{"compound": "Ti2Cu3", "space_group": "Cmcm, No. 63", "system": "+4.5% [001]/[100] shear strain", "method": "r2SCAN meta-GGA", "density of states within about 0.2 eV of the Fermi energy [states/eV per atom]": 0.522, "spin polarization near EF [%]": 17.94, "largest local magnetic moment (spin contribution) [μ_B]": 0.584, "ΔE vs. the undeformed cell [meV atom⁻¹]": 5.288, "shear stress σs [GPa]": 2.750}
{"compound": "KAcFeH6", "space_group": "P3m1, No. 156", "method": "PET-OMat-S (machine-learned potential)", "G_VRH [GPa]": 24.40, "Hill-averaged Young's modulus [GPa]": 55.16, "single-crystal elastic constant C11 [GPa]": 108.7, "single-crystal elastic constant C12 [GPa]": 29.69, "single-crystal elastic constant C13 [GPa]": 3.73, "single-crystal elastic constant C33 [GPa]": 17.84}
{"compound": "CrFe3Te4", "space_group": "P-43m, No. 215", "system": "-3% biaxial strain parallel to (001), zero out-of-plane strain", "method": "DFT (PBEsol)", "magnetic moment [Bohr magnetons per atom]": 0.8}
{"compound": "NiInSn", "space_group": "F-43m, No. 216", "method": "PET-OMat-S (machine-learned potential)", "longitudinal wave velocity of the polycrystalline aggregate [km/s]": 3.936, "shear sound speed (polycrystalline) [km/s]": 2.077, "Debye temperature derived from elastic moduli [K]": 254.0}
{"compound": "Hf8Ru3Pd", "space_group": "P4/mmm, No. 123", "method": "DFT (PBEsol)", "single-crystal elastic constant C33 [GPa]": 208.4, "single-crystal elastic constant C44 [GPa]": 78.84, "isotropic Poisson ratio (VRH)": 0.297, "longitudinal wave velocity of the polycrystalline aggregate [km/s]": 4.281, "shear sound speed (polycrystalline) [km/s]": 2.302, "Debye temperature derived from elastic moduli [K]": 291.0}
{"compound": "Pt2NiCu2Al5", "space_group": "Cm, No. 8", "method": "EAM (force field)", "remark": "doubtful: it relaxed to a cell whose proportions differ from the given one's by over 8%; without LO-TO splitting", "highest optical phonon frequency at Γ [1/cm]": 348}
{"compound": "SbAs3Se6", "space_group": "P21/m, No. 11", "system": "under uniaxial strain of +0.8% in the [100] direction", "method": "HSE06+D3", "calculated VBM–CBM gap [eV]": 0.9}
{"compound": "ZrCrIr6", "space_group": "P4/mmm, No. 123", "method": "HSE06 hybrid DFT", "magnetic moment [Bohr magnetons per atom]": 0.2}
{"compound": "MgMnCuPt", "space_group": "F-43m", "method": "r2SCAN meta-GGA", "remark": "not the ground state", "density [g cm⁻³]": 9.515, "mean nearest-neighbor separation [Å]": 2.675, "a [Å]": 6.178, "average distance from the Cu site to its 8 nearest neighbors [Å]": 2.675}
{"compound": "Li2MgBr4", "space_group": "Cmmm, No. 65", "method": "SevenNet-0 (machine-learned potential)", "volume per atom [Å^3/atom]": 24}
{"compound": "RbLiCuSe2", "space_group": "I-4m2, No. 119", "method": "DFT (PBEsol)", "volume per atom [Å^3/atom]": 22}
{"compound": "TiRhCoGa", "space_group": "F-43m", "method": "DFT (PBEsol)", "remark": "not the ground state", "density of states within about 0.2 eV of the Fermi energy [states/eV per atom]": 0.597, "average electron speed at the Fermi level [10⁵ m/s]": 2.617, "spin polarization near EF [%]": 40.59, "G_VRH [GPa]": 58.74, "Hill-averaged Young's modulus [GPa]": 160.7, "single-crystal elastic constant C11 [GPa]": 234.1}
{"compound": "Sc4AsTeSeS", "space_group": "P2/m, No. 10", "method": "BEEF-vdW", "remark": "doubtful", "density of states within about 0.2 eV of the Fermi energy [states/eV per atom]": 0.519}
{"compound": "Y3Sc3Zn2N2", "space_group": "R-3m, No. 166", "method": "HSE06 hybrid DFT", "formation enthalpy [eV/atom]": -0.9}
{"compound": "RbLiPtF6", "space_group": "P312", "method": "DFT-LDA", "volume per atom [Å^3/atom]": 15}
{"compound": "Y3Ta2N5O2", "space_group": "I4/mmm", "system": "at 5 GPa", "method": "HSE06 hybrid DFT", "a [Å]": 3.982, "unit cell dimension c [Å]": 19.51, "density [g cm⁻³]": 7.846, "mean nearest-neighbor separation [Å]": 2.097, "distance from nitrogen to the closest atom in its first coordination shell [Å]": 1.960, "d_max from N to its first coordination shell [Å]": 1.997}
{"compound": "Mg3Ag4Al", "space_group": "I4/mmm, No. 139", "system": "lattice parameters set to Mg3Pd4Al values", "method": "BLYP", "density of states within about 0.2 eV of the Fermi energy [states/eV per atom]": 0.205}
{"compound": "ordered PdSi2.5Ge0.5P2", "space_group": "P1, No. 1", "system": "under uniaxial strain of -1.5% in the [010] direction", "method": "HSE06 hybrid DFT", "calculated minimum direct band gap [eV]": 1.282, "ΔE vs. the undeformed cell [meV atom⁻¹]": 2.354, "σ_uniaxial (tensile > 0) [GPa]": -2.883}
{"compound": "Cu3AsS4", "space_group": "P-43m, No. 215", "system": "under uniaxial strain of +2% in the [001] direction", "method": "MACE-MPA-0 (machine-learned potential)", "volume per atom [Å^3/atom]": 19, "measured": "unstrained Cu3AsS4 (Pmn21): volume = 18.37 Å³/atom (diffraction)"}
{"compound": "rock salt VN", "system": "P = 4 GPa", "method": "DFT-LDA", "density of states within about 0.2 eV of the Fermi energy [states/eV per atom]": 0.758, "average electron speed at the Fermi level [10⁵ m/s]": 4.752}
{"compound": "C14 TiCr2", "space_group": "P63/mmc", "system": "-3% biaxial strain in the (0001) plane", "method": "PBEsol+DMFT", "max. long-lived d moment (PM state) [μ_B]": 0.212, "maximum instantaneous local moment of a d shell [μ_B]": 2.020, "quasiparticle mass enhancement factor m*/mb": 1.232}
{"compound": "Ba2TlPCl2", "space_group": "P-6m2", "system": "-2.25% uniaxial strain along [1-100], other dimensions held", "method": "r2SCAN meta-GGA", "mean nearest-neighbor separation [Å]": 3.181, "distance from phosphorus to the closest atom in its first coordination shell [Å]": 3.135, "d_max from P to its first coordination shell [Å]": 3.141}
{"compound": "ThCr2Si2-type BaPd2As2", "space_group": "I4/mmm, No. 139", "system": "P = 1.5 GPa", "method": "DFT (PBEsol)", "relative change in volume ΔV/V0 [%]": -1.840}
{"compound": "CdPbTeO6", "space_group": "P312, No. 149", "method": "PET-OMat-S (machine-learned potential)", "G_VRH [GPa]": 44.54, "Hill-averaged Young's modulus [GPa]": 115.5, "single-crystal elastic constant C11 [GPa]": 178.0, "single-crystal elastic constant C12 [GPa]": 81.29, "single-crystal elastic constant C13 [GPa]": 59.66, "single-crystal elastic constant C33 [GPa]": 118.3}